DFT results

When L10 NiFe (space group P4/mmm) is calculated with DFT-LDA, the volume is 10.3 Å³/atom. In the lab, it shows a volume of 11.49 Å³/atom (diffraction). We ran DFT (r2SCAN) on CoRh<sub>4</sub>PtNi<sub>2</sub> (space group Cm) and found that its energy of formation is 0.00 eV/atom. When BaSrAgCuO<sub>4</sub> (space group Pmmm) is calculated with SevenNet-0 (machine-learned potential), the energy of formation is -1.59 eV/atom. We ran DFT (PBEsol) on the orthorhombic platinum monosilicide(001) surface (11.8 Å film) and found that its density of states within about 0.2 eV of the Fermi level is 0.289 states/eV per atom. When Mn on the Pt site (site 1 of 2) in Ba<sub>6</sub>Pt<sub>2</sub>PdAu (space group R3) (1 in 6) is calculated with DFT (PBEsol), the density of states within about 0.4 eV of the Fermi level is 0.702 states/eV per atom, the spin polarisation near the Fermi level is -12.13 %, the net spin moment of the cell is 3.818 μB and the largest spin moment on one atom is 3.974 μB. When Lu on the Sc site (next to 8 Mg and 6 Sc) in CaMg<sub>5</sub>Sc<sub>4</sub> (space group P4/mmm) (1 in 16) is calculated with hybrid DFT (HSE06), the substitution energy is -0.03 eV. We ran DFT (r2SCAN) on Hf5Zr3N8O4 (space group Imm2) and found that its energy of formation is -2.40 eV/atom. When a neutral missing Ti atom in Zr<sub>3</sub>TiO (space group Pm-3m) (35-atom cell) is calculated with HSEsol, the density of states within about 0.4 eV of the Fermi level is 0.661 states/eV per atom. When a nanosheet of Hf<sub>2</sub>TiSnS<sub>8</sub> (space group C2/m) (1 layer) is calculated with rVV10, the energy of formation is -1.21 eV/atom. When a neutral missing In atom (site 6 of 7) in In<sub>7</sub>As<sub>3</sub>Sb<sub>4</sub> (space group Cm) (42-atom cell, from the pure elements) is calculated with DFT (PBEsol), the defect formation energy is 1.83 eV. When the TaPd(100) surface (space group P4/nmm) (9.8 Å film) is calculated with DFT (r2SCAN), the theoretical band gap is 0.00 eV. We ran hybrid DFT (HSE06) on La5Y3Bi4As2Te2 (space group Cm) and found that its energy of formation is -1.50 eV/atom.